Within TM, AlPt<sub>6</sub>Co in P4/mmm is found to have a N(E) within ~0.4 eV of E<sub>F</sub> of 0.871 states/eV per atom and a highest spin magnetic moment among all atomic sites of 2.165 Bohr magnetons.
GeSeTe in Immm (under an applied pressure of 1.5 GPa) was studied in LDA, where its mean atomic volume equals 28 Å^3/atom.
AlMoNb<sub>2</sub> in Pm-3m was studied in MS1, where its heat of formation equals -0.2 eV atom⁻¹.
Within PBEsol, TiMnSb<sub>2</sub> in P-3m1 is found to have a N(E) within ~0.2 eV of E<sub>F</sub> of 0.821 states/eV per atom, a ⟨v<sub>F</sub>⟩ of 2.987 10⁵ m/s, a near-E<sub>F</sub> spin polarization of 5.29 %, a Voigt–Reuss–Hill shear modulus of 46.36 GPa, a Young's modulus (Voigt–Reuss–Hill average) of 116.8 GPa and a C<sub>11</sub> of 115.3 GPa.
Pb<sub>2</sub>NaF<sub>5</sub> in I4/mmm was studied in rev-vdW-DF2, where its mean atomic volume equals 17 Å^3/atom.
Within HSE06, MoAs2 in Cmc21 (at 12 GPa) is found to have a N(E) within ~0.2 eV of E<sub>F</sub> of 0.085 states/eV per atom.
Within LDA, RhBiF<sub>6</sub> in R-3 is found to have a calculated minimum direct band gap of 1.447 eV.
TiHfSr<sub>2</sub>O<sub>6</sub> in Fm-3m (under an applied pressure of 10 GPa) was studied in MACE-MPA-0 (machine-learned potential), where its mean atomic volume equals 13 Å^3/atom.
As measured, C6H2Cl2O4 (P21/c) at ambient pressure has a volume of 12.31 Å³/atom (100 K, diffraction). Within rVV10, C<sub>6</sub>H<sub>2</sub>Cl<sub>2</sub>O<sub>4</sub> in P2<sub>1</sub>/c (under an applied pressure of 3 GPa) is found to have a mean atomic volume of 11 Å^3/atom.
Li5AgSe4 in C2/m was studied in TM, where its N(E) within ~0.2 eV of E<sub>F</sub> equals 0.133 states/eV per atom.
Within EAM (force field), MoTa<sub>4</sub> in R-3m is found to have a mean atomic volume of 17 Å^3/atom.
In the lab, unstrained Ru2Si3 (high-temperature, P-4c2) shows a band gap of 0.44 eV (thermal gap). Within r2SCAN, Ru<sub>2</sub>Si<sub>3</sub> in P-4c2 (constrained to the Pt<sub>2</sub>Si<sub>3</sub> lattice) is found to have a calculated minimum direct band gap of 0.208 eV.